Compound	Space group	System	measured	Theory	Remark	Result
B-type Gd2O3	-	-	-	r2SCAN meta-GGA	-	elongation of the equilibrium crystal shape 1.03; degree of flatness of the equilibrium particle shape 1.216; area fraction of the dominant facet family in the Wulff shape 25 %; average surface energy γ_avg of the Wulff particle 1.03 J/m²; 5 nm particle formation energy -3.576 eV/atom; sphericity of the Wulff shape 0.89
CuNNi3	#221	-	-	r2SCAN meta-GGA	-	volume 10 Å^3/atom
Ba7Nb16O48Pb	#42	-	-	r2SCANh	-	magnetic moment 0.0 μB per atom
alpha-Ta2C	P-3m1	(01-13) surface	-	DFT (PBEsol)	-	E_vac − E_F 4.1 eV
Hf7SiO16	Pc	-	-	HSE06 hybrid DFT	-	calculated energy band gap 6.2 eV
YbMgAu	Pnma	-	volume 23.21 Å³/atom (diffraction)	r2SCAN meta-GGA	-	volume 23 Å^3/atom
Ca2Ge3O8	#12	face: (1 0 0)	-	DFT (PBEsol)	-	average surface energy γ_avg of the Wulff particle 0.90 J/m²; area fraction of the dominant facet family in the Wulff shape 41 %; degree of flatness of the equilibrium particle shape 1.122; elongation of the equilibrium crystal shape 1.19; sphericity of the Wulff shape 0.92; 5 nm particle formation energy -2.182 eV/atom
monoclinic O2Zr	#14	-	-	r2SCAN meta-GGA	-	energy of the self-trapped electron level below the conduction band edge 0.67 eV; self-trapping energy E_ST for electrons 0.10 eV; self-trapping energy E_ST of an electron polaron on a metal or metalloid atom 0.10 eV
CoFeMn2 (110)	#216	-	-	r2SCAN meta-GGA	-	surface formation energy 1.9 J/m²
Sc2Si2O7	P21/c	-	-	a search for hops corrected in HSE06 (with a learned potential, which alone relaxed some or all structures)	here with no correction for the supercell's size	E_m (Cu_i, lowest-barrier path, HSE06) 1.27 eV
SSn3Zr5	#193	-	-	r2SCAN meta-GGA	-	B_0 121 GPa
A15 Nb3Te	-	Zn(i) defect	-	r2SCAN meta-GGA	-	voltage for inserting one zinc atom -2.66 V; lattice volume expansion due to a single zinc interstitial 27.4 Å3; Zn-induced change in net cell magnetic moment (one atom added) 0.00 Bohr magnetons
Bi12O20Si	#197	-	electronic permittivity 5.7 (long-wavelength limit of the refractive index squared)	r2SCAN meta-GGA	-	ion-clamped dielectric constant (r²SCAN) 5.63
BaNi2Cu3	Cmcm	(310) surface, no spin	-	RPBE	-	surface formation energy 0.8 J/m²
IrNi2	#63	-	-	r2SCAN meta-GGA	-	magnetic moment 0.7 μB per atom
La2IrGe2	C2/m	-	-	r2SCAN meta-GGA	-	modulus of rigidity 42 GPa; Young's modulus 106 GPa